Computed values

Q: What does HSE03 give for CoV2 (I4/mcm) (lattice parameters set to Ta2Co values)?
A: The electronic density of states near the Fermi level (within about 0.2 eV) is 1.058 states/eV per atom.

Q: What does HSE06 give for ZnHg2Mg3S6 (P3m1) (remark: without LO-TO splitting)?
A: The top zone-centre optical mode is 399 cm⁻¹.

Task: estimate the rev-vdW-DF2 result for VPt2Se4Te2 (C2/m).
Answer: electronic density of states near the Fermi level (within about 0.2 eV) 0.606 states/eV per atom, spin polarization near the Fermi level 64.03 % and highest spin magnetic moment among all atomic sites 1.558 μB

Q: What does PBEsol give for AuCaBaAs (F-43m) (remark: doubtful)?
A: The low-frequency dielectric constant is 46.7.

Task: estimate the r2SCAN result for Hg2CdS2Se (C2) (remark: without LO-TO splitting).
Answer: top zone-centre optical mode 340 cm⁻¹

Q: What does r²SCAN+D3(BJ)-ATM give for Ag2Pt3Pd3 (C2/m)?
A: The electronic density of states near the Fermi level (within about 0.4 eV) is 0.892 states/eV per atom.

Q: What does r²SCAN+D3(BJ)-ATM give for Zn3MgSTe3 (R3m) (lattice parameters set to CdZn3STe3 values)?
A: The low-frequency dielectric constant is 9.7.

Task: estimate the HSE06 result for AlGa6La (P4/mmm).
Answer: calculated band gap Eg 0.00 eV

Task: estimate the PBEsol result for Heusler Pd2MgSb.
Answer: electronic density of states near the Fermi level (within about 0.2 eV) 0.321 states/eV per atom and average electron speed at the Fermi level 7.966 10⁵ m/s

Q: What does HSE06 give for full-Heusler AlFe2Ta (at 4 gigapascals)?
A: The calculated smallest direct gap is 1.823 eV.

Task: estimate the PBEsol result for TaO (tantalum monoxide) (P4/nmm) (+2.4% uniaxial strain parallel to [001]).
Answer: electronic density of states near the Fermi level (within about 0.2 eV) 0.632 states/eV per atom, average electron speed at the Fermi level 4.030 10⁵ m/s, strain energy 3.933 meV per atom and σ_uniaxial (tensile > 0) 3.896 GPa

Task: estimate the r2SCAN result for Ag2RbKCs2Sb2 (Pm).
Answer: ω_max(Γ) of the simulation cell 187.4 cm⁻¹ and enthalpy of mixing ΔH_mix from the Ama2 end members CsRbAgSb and CsKAgSb -0.388 meV per atom

Task: estimate the PBEsol result for CoNi2AgAl4 (P4/mmm).
Answer: electrical resistivity at 300 K 11.5 micro-ohm cm

Task: estimate the PET-OMAD-S (machine-learned potential) result for Sr2PN (Cm).
Answer: ω_max(Γ) of the simulation cell 891.8 cm⁻¹

Task: estimate the LDA result for Zr6CN5 (P-31m).
Answer: electronic density of states near the Fermi level (within about 0.4 eV) 0.271 states/eV per atom

Task: estimate the PBEsol result for YAlO3 (yttrium orthoaluminate) (P3m1) (-2% biaxial strain parallel to (0001)).
Answer: average volume per atom 11.8 A^3/atom
In experiments on unstrained YAlO3 (P63/mmc), the volume is 12.34 Å³/atom (diffraction).